Calculated properties

HISS run on YScIrNi (F-43m) finished: N(E) within ~0.2 eV of E_F = 0.415 states/eV per atom, ⟨v_F⟩ = 7.603 10⁵ m/s
PBEsol+DMFT run on RuFe2Al3 (P4/mmm), (110) surface, 6.2 Å film finished: max. long-lived d moment (PM state) = 1.601 μ_B, max. d-shell μ_inst = 2.181 μ_B, quasiparticle mass renormalization = 2.926
GGA-PBEsol run on TiTaCo3Cu (R3m, no. 160), substitutional Mn impurity at the Ti site (MnTi), 1 in 4 finished: N(E) within ~0.4 eV of E_F = 1.331 states/eV per atom, electron spin polarization in an energy window around E_F = -11.52 %, total magnetization of the cell = 4.362 μ_B, maximum local spin moment = 2.865 μ_B
r²SCAN run on Sr2Au3Ag (Cm, no. 8), neutral vacant Ag site (VAg), 24-atom cell finished: N(E) within ~0.4 eV of E_F = 0.307 states/eV per atom
r²SCAN run on Pt5Ni3Ge7Si (Pm, no. 6), substitutional As impurity at the Ge site (AsGe) (site 7 of 7), 1 in 21 finished: lattice parameter a = 8.211 Å, lattice constant b = 3.618 Å, lattice constant c = 8.217 Å, average nearest-neighbor distance at the 8-coordinate dopant site = 2.632 Å, change in average atomic volume = 0.252 %
HISS run on Au3Cu (Cmmm, no. 65) finished: cell volume per atom = 16.1 Å^3/atom; vs measured: Au3Cu (Pm-3m): volume 17.07 Å³/atom (diffraction)
r2SCAN+D3(BJ)-ATM+SOC run on ordered SnS1.5Te0.5 (C2/m, no. 12), atomically thin sheet, 1 layer finished: CBM depth below vacuum = 5.26 eV
HSE run on Ta2NbIr (P42/mmc, no. 131), neutral vacant Ir site (VIr), 32-atom cell finished: N(E) within ~0.4 eV of E_F = 0.526 states/eV per atom
GGA-PBEsol run on Ta6Fe7 (R-3m), (10-11) surface, 8.2 Å film finished: work function Φ = 4.30 eV
r²SCAN run on CrRh8 (I4/mmm), neutral Rh vacancy (next to 2 Cr and 10 Rh), 27-atom cell finished: mean radial displacement of the defect's first coordination shell (positive outward) = -0.019 Å, largest displacement of a host atom = 0.110 Å
HSE run on Ca4HfNb3N8 (R-3m, no. 166), neutral H in an interstitial position (H_i), 32-atom cell, from the pure elements (remark: doubtful: it includes the strain energy of another functional's geometry) finished: defect formation enthalpy ΔH_f = 1.05 eV
r2SCAN+SOC run on BaIrGe3 (I4mm, no. 107), substitutional Sb impurity at the Ge site (SbGe) (4-fold site), 1 in 15 finished: N(E) within ~0.4 eV of E_F = 0.364 states/eV per atom
DFT-LDA run on VSe2H (R3m, no. 160) finished: calculated band gap E_g = 0.75 eV
GGA-PBEsol run on ZrCo2Zn (Fm-3m, no. 225), substitutional Al impurity at the Co site (AlCo), 1 in 16 finished: substitutional energy = 0.67 eV
r²SCAN run on Sc2PdAg (Fm-3m), (110) surface, 4.7 Å film finished: surface formation energy = 1.18 J/m^2
MACE-MPA-0 (machine-learned potential) run on Fe3Ge (Pm-3m, no. 221), substitutional In impurity at the Ge site (InGe), 1 in 8 finished: substitutional energy = 1.31 eV
r2SCAN+SOC run on BaMgAsF (P4/nmm), (100) surface, 10.9 Å film finished: ionisation energy = 3.88 eV
DFT-LDA run on (11-20)-oriented Ti2WMoC4 surface (R3m, no. 160), 4.6 Å film finished: work function Φ = 4.45 eV
r²SCAN run on Ba2YInSe5 (P21, no. 4), substitutional As impurity at the Se site (AsSe) (next to 1 Y), 1 in 20 finished: calculated maximum gap around the Fermi energy = 0.737 eV, calculated HOMO-LUMO gap = 0.416 eV; vs measured: undoped Ba2YInSe5 (Cmc21): band gap 2.31 eV (powder, diffuse reflectance)
AM05 run on Cd3SnSe4 (I-42m), (100) surface, 9.4 Å film (remark: doubtful: it includes the strain energy of another functional's geometry) finished: surface formation energy = 0.65 J/m^2
r²SCAN run on MgCd2Cl6, neutral vacant Cl site (VCl) (next to 3 Cd) in a sheet, 27-atom cell (remark: doubtful) finished: ionisation energy = 5.62 eV
WC run on (110)-oriented Sc2ZnGa surface (Fm-3m, no. 225), 9.3 Å film finished: N(E) within ~0.2 eV of E_F = 0.920 states/eV per atom
BEEF-vdW run on Sr3Mn2O7 (I4/mmm, no. 139), neutral vacant Sr site (VSr) (9-fold site), 48-atom cell (remark: not the ground state) finished: total magnetization of the cell = 22 μ_B, maximum local spin moment = 2.502 μ_B
MACE-MPA-0 (machine-learned potential) run on Rh3Zn (P63/mmc, no. 194), neutral H in an interstitial position (H_i), 24-atom cell, Rh-rich finished: defect formation enthalpy ΔH_f = -0.12 eV
DFT-LDA run on MgHgPbGeAs4 (C2) (remark: doubtful: it includes the strain energy of another functional's geometry) finished: E_mix (ref. MgHgPb2As4 and MgHgGe2As4, both I-4) = 3.108 meV per atom
GGA-PBEsol run on Au5Al (P-62m, no. 189), neutral vacant Al site (VAl), 36-atom cell finished: mean radial displacement of the defect's first coordination shell (positive outward) = -0.014 Å, largest displacement of a host atom = 0.037 Å
GGA-PBEsol run on Mg2AgF5 (Cmcm, no. 63), neutral vacant F site (VF) (site 1 of 3), 48-atom cell, from the pure elements finished: defect formation enthalpy ΔH_f = 5.23 eV
DFT-LDA run on Al2BP2As (P3m1, no. 156), substitutional Si impurity at the As site (SiAs) (next to 4 Al), 1 in 8 (remark: doubtful: the moment doesn't fit the electron count, so bands are partly filled on this k-mesh) finished: total magnetization of the cell = 0.556 μ_B, maximum local spin moment = 0.087 μ_B
GGA-PBEsol run on lanthanum niobate (I41/a, no. 88), substitutional Hf impurity at the Nb site (HfNb), 25% Hf finished: calculated HOMO-LUMO gap = 0.000 eV
MS-PBEl run on SrRhIrGe2 (F222, no. 22) finished: N(E) within ~0.4 eV of E_F = 0.288 states/eV per atom
PET-OMat-S (machine-learned potential) run on Hf4ZnAlN2 (P-6m2), (11-20) surface, 4.8 Å film finished: surface formation energy = 1.85 J/m^2
GGA-PBEsol run on (10-10)-oriented Tl2MnSnCl6 surface (R-3, no. 148), 8.6 Å film (remark: not the ground state) finished: CBM depth below vacuum = 3.45 eV